Computed values

Compound  Space group  Case  Functional  Remark  Volume [Å³/atom]  experiment
CaLaY2Te4  Cmmm, no. 65  -  TM  -  30.2  -
ordered SrCaSi0.5Ge0.5  Imma, no. 74  (001) in-plane biaxial strain of +1.5%  HSE06  -  32.3  -
C4Te6  P21/c, no. 14  2 GPa  PET-OMAD-S+D3(BJ) (machine-learned potential)  -  21.5  -
HfNbF6  P4/mmm, no. 123  P4/mmm ordered phase, 33% dissimilar pairs  OFR2  -  17.3  -
RbYIn2I6  R3  -  HSE06  -  49.3  -
CH2ClI  Pna21, no. 33  (001) in-plane biaxial strain of -1%  rVV10  -  19.1  unstrained CH2ClI (Pna21): volume 20.71 Å³/atom (180 K, diffraction)
HgPbSe2  P-4m2  -  HSE06  -  34.6  -
C6H18AlCl3N2  Pnma, no. 62  -  PET-OMAD-S+D3(BJ) (machine-learned potential)  -  9.4  volume 10.38 Å³/atom (203 K, diffraction)
Fe5CoRh2  I4/mmm  -1.5% biaxial strain in the (001) plane  PBEsol  -  12.0  -
SrPbZr3O8  Cm, no. 8  -  r2SCAN  -  15.6  -
MoCu  Pmma, no. 51  -  PBEsol  -  13.4  -
Mn4CuC2As  P-6m2, no. 187  -  PET-OMat-S (machine-learned potential)  -  11.2  -
PbVO2H  P4/mmm  -  PBEsol  -  11.3  -
LaInS2  R-3m, no. 166  (0001) in-plane biaxial strain of -1.5%  r2SCAN  -  28.5  -
Mn2Cr3GaS8  R-3m, no. 166  -  MACE-MPA-0 (machine-learned potential)  not the ground state  19.1  -
Hf2InN  R-3m, no. 166  +2% axial strain in the [11-20] direction  r2SCAN  -  16.8  -
In6GaP2Sb5  R3m  -  PBEsol  -  31.0  -
La2TaNbO8  C2  +1.6% biaxial strain in the (100) plane  SevenNet-l3i5 (machine-learned potential)  -  14.4  -
Ti2S3  R-3  -1.5% uniaxial strain along [11-20]  PET-OMAD-S (machine-learned potential)  -  16.8  -
V3PdCu  I4mm, no. 107  (001) in-plane biaxial strain of +1.5%  PBEsol  -  13.1  -
MnNi5  P-62m, no. 189  (0001) in-plane biaxial strain of -1.5%  HSE06  doubtful  11.4  -
Ti5Ni3  P4/mmm, no. 123  (001) in-plane biaxial strain of +2.4%  r2SCAN  -  14.4  -
InGaAlAs3  I4mm, no. 107  -  PET-MAD-S 1.6 (machine-learned potential)  -  21.6  -
Ga4NAs3  Cm, no. 8  -  r2SCAN  -  19.5  -
ordered In0.8Al0.2N  Cm, no. 8  (001) in-plane biaxial strain of -1.5%  PET-OMat-S+D3(BJ) (machine-learned potential)  -  14.3  -
Ta8Nb3  C2/m  -2% biaxial strain in the (001) plane  r2SCAN  -  17.8  -
LiAgC2  P-6m2  +3% biaxial strain in the (0001) plane  HSE06  -  18.0  -
C25H20BrNO3  P1, no. 1  -  rVV10  -  10.1  volume 10.47 Å³/atom (123 K, diffraction)
Cd5ZnSSe5  P3m1, no. 156  -  LDA  -  25.5  -
Pd2C  I4/mcm, no. 140  -  r2SCAN  doubtful  12.4  -
Mn2AlAu  P4/mmm, no. 123  -  PBEsol  -  13.9  -
Ba2SrCoSe6  Fm-3m  -  r2SCAN  -  28.6  -